Simulation summary

Formula & Symmetry & Case & Method & Remark & Result & lab value \\
\hline
zincblende InSb & - & based on the r²SCAN-rVV10 crystal structure & LC-ωPBE & - & calculated minimum direct band gap 4.41 eV & band gap 0.18 eV (cubic, 300 K) \\
pyrite-type SiAs$_{2}$ & Pa$\bar{3}$, cubic & - & LDA & - & volume 17.9 Å³ per atom & volume 18.21 Å³/atom (diffraction) \\
IrO$_{2}$ & P4$_{2}$/mnm, tetragonal & - & r2SCAN+D3 & - & spin magnetic moment μ$_{S}$ on the iridium atom 0.00 Bohr magnetons & - \\
zircon ErVO$_{4}$ & - & - & HSEsol & 4f levels left out & calculated minimum direct band gap 4.57 eV & - \\
cubic Laves phase YIr$_{2}$ & - & - & r2SCAN+rVV10 & - & formation energy from the elements -0.85 eV atom⁻¹ & formation enthalpy -178 kJ/mol (give or take 0.029, by direct-synthesis calorimetry) \\
OsAl$_{2}$ & I4/mmm, tetragonal & - & vdW-DF3-opt2 & - & volume 13.9 Å³ per atom & - \\
Ti5Ge3 & P63/mcm & - & GGA-PBE & - & volume 16.2 Å³ per atom & volume 16.06 Å³/atom (diffraction) \\
BaMnF$_{4}$ & Cmc2$_{1}$, orthorhombic & - & LDA & - & incompressibility 63 GPa & - \\
scheelite SrWO4 & I41/a & - & HSE & without LO-TO splitting & top zone-centre optical mode 955 cm-1 & highest zone-centre phonon 921 cm⁻¹ (room-temperature Raman scattering) \\
CaFe$_{4}$Sb$_{12}$ & Im$\bar{3}$, cubic & - & vdW-DF-cx & - & cell parameter a 9.095 Å & a = 9.162 Å (filled skutterudite) \\
C15 HfV2 & Fd-3m & - & rev-vdW-DF2 & - & volume 15.9 Å³ per atom & volume 16.80 Å³/atom (diffraction) \\
chalcopyrite CuGaS$_{2}$ & I$\bar{4}$2d, tetragonal & - & GGA-PBEsol & - & volume 18.3 Å³ per atom & volume 18.75 Å³/atom (diffraction) \\
Mn$_{3}$Sn & P6$_{3}$/mmc, hexagonal & - & optB86b-vdW & - & formation energy from the elements 0.09 eV atom⁻¹ & - \\
EuIn$_{2}$As$_{2}$ & P6$_{3}$/mmc, hexagonal & - & HSE06+D3 & - & Debye temperature (Θ$_{D}$) 260 K & - \\
RbPSe6 & Pca21 & - & r²SCAN & - & cell parameter a 12.014 Å; cell parameter along the b axis 6.980 Å; lattice parameter c 11.670 Å & a = 11.776, b = 6.858, c = 11.46 Å (293 K, diffraction, on the paper's own axes) \\
GdSi & Pnma, orthorhombic & - & vdW-DF-cx & - & cell parameter a 7.950 Å; cell parameter along the b axis 3.839 Å; lattice parameter c 5.716 Å & a = 7.973, b = 3.858, c = 5.753 Å (diffraction, on the paper's own axes) \\
AgTaO3 & R3c & - & PBE0 & - & cell parameter a 5.532 Å; lattice parameter c 13.760 Å & a = 5.528, c = 13.716 Å (trigonal) \\
rocksalt SrSe & Fm$\bar{3}$m, cubic & - & AM05 & without LO-TO splitting & top zone-centre optical mode 131 cm-1 & zone-centre TO phonon 141 cm⁻¹ \\
Pb$_{3}$BiV$_{3}$O$_{12}$ & Cc, monoclinic & - & MS2 & - & calculated E$_{g}$ 2.71 eV & - \\
B19 MoPt & - & - & GGA-PBE & - & formation energy from the elements -0.33 eV atom⁻¹ & - \\
B33 ZrPt & - & - & revPBE+D3 & - & formation energy from the elements -1.06 eV atom⁻¹ & formation enthalpy -0.99 eV/atom \\
MnSiO$_{3}$ clinopyroxene & - & - & r2SCAN+D4 & in its own antiferromagnetic order & magnetic moment 0.00 Bohr magnetons per atom & - \\
spinel CdCr$_{2}$Se$_{4}$ & Fd$\bar{3}$m, cubic & - & RPBE & - & ε$_{s}$ 15.2 & static permittivity 10.28 (spinel, 300 K) \\
YCd$_{4}$O(BO$_{3}$)$_{3}$ & Cm, monoclinic & using the r²SCAN-relaxed structure & GLLB-SC & - & calculated minimum direct band gap 4.34 eV & - \\